DFT results

DFT (PBE) predicts that Ga₄In₃As₃Sb₄ (R3m) (+1.5% uniaxial strain along [0001]) has a lattice constant a of 4.374 Å, a c of 76.45 Å, a density of 5.250 g/cm³, a nearest-neighbor distance averaged over all atoms of 2.642 Å, a shortest Ga–X distance (X in the first shell) of 2.510 Å and a longest center-to-vertex distance in the Ga coordination polyhedron of 2.723 Å.

PBE+D3(BJ) gives MoTaP₂Cl₂ (P6̄m2) a lattice constant a of 3.084 Å, a c of 12.60 Å, a density of 6.553 g/cm³, a nearest-neighbor distance averaged over all atoms of 2.490 Å, a shortest P–X distance (X in the first shell) of 2.459 Å and a longest center-to-vertex distance in the P coordination polyhedron of 2.459 Å.

PBE+U gives Mn₃FeSn₂O₈ (manganese iron tin oxide) (C2/m) a lattice constant a of 10.91 Å, a lattice parameter b of 6.349 Å, a c of 6.323 Å and a β (conventional cell) of 125.3 degrees.

PBE+D3(BJ) gives ordered W₀.₂₅Mo₀.₇₅S₂ (Pmm2) (+3% biaxial strain in the (010) plane) a lattice constant a of 3.244 Å, a lattice parameter b of 11.97 Å, a c of 5.620 Å, a density of 5.541 g/cm³, a nearest-neighbor distance averaged over all atoms of 2.421 Å and a shortest W–X distance (X in the first shell) of 2.417 Å.

DFT (PBEsol) gives rock-salt NaF (Fm-3m) a lattice constant a of 4.628 Å, a density of 2.813 g/cm³ and a nearest-neighbor distance averaged over all atoms of 2.314 Å. As measured, it has a = 4.64 Å (rock salt) and a density of 2.8 g/cm³ (villiaumite, from specific gravity).

DFT (PBEsol) predicts that LiSrGaP₂ (lithium strontium gallium phosphide) (I4̄m2) has a lattice constant a of 3.891 Å, a c of 12.70 Å, a density of 3.907 g/cm³, a nearest-neighbor distance averaged over all atoms of 2.602 Å, a shortest Sr–X distance (X in the first shell) of 3.232 Å and a longest center-to-vertex distance in the Sr coordination polyhedron of 3.232 Å.

PBE+U predicts that Gd2Sn2O7 (Fd-3m) has a lattice constant a of 10.59 Å. Measurements on it find a = 10.45 Å (pyrochlore, powder, quoted from literature).

rev-vdW-DF2 predicts that Si3C2Ge (P3m1) has a lattice constant a of 3.035 Å, a c of 20.85 Å, a density of 3.611 g/cm³ and a nearest-neighbor distance averaged over all atoms of 1.984 Å.

DFT (PBEsol) predicts that Ta₃Ni₂Si (tantalum nickel silicide) (Fd3̄m) (at 7.5 GPa) has a lattice constant a of 10.95 Å, a density of 13.92 g/cm³, a nearest-neighbor distance averaged over all atoms of 2.493 Å, a shortest Ni–X distance (X in the first shell) of 2.365 Å, a longest center-to-vertex distance in the Ni coordination polyhedron of 2.700 Å and a volumetric strain of -3.097 %.

DFT (PBEsol) gives NaInS₂ (sodium indium sulfide) (R3̄m) a lattice constant a of 3.800 Å, a c of 19.89 Å, a density of 4.043 g/cm³, a nearest-neighbor distance averaged over all atoms of 2.694 Å, a shortest In–X distance (X in the first shell) of 2.634 Å and a longest center-to-vertex distance in the In coordination polyhedron of 2.634 Å. Measurements on it find a = 3.803, c = 19.89 Å (powder, X-ray diffraction).

PBE+U predicts that CsNa₂CoF₅ (cesium sodium cobalt fluoride) (P4/mbm) has a lattice constant a of 6.993 Å and a c of 6.059 Å.

DFT (r2SCAN) gives HfTiMo2C4 (C2/m) (-2% uniaxial strain along [010]) a lattice constant a of 10.45 Å, a lattice parameter b of 3.032 Å, a c of 5.461 Å, a density of 9.083 g/cm³, a nearest-neighbor distance averaged over all atoms of 2.149 Å and a shortest C–X distance (X in the first shell) of 2.118 Å.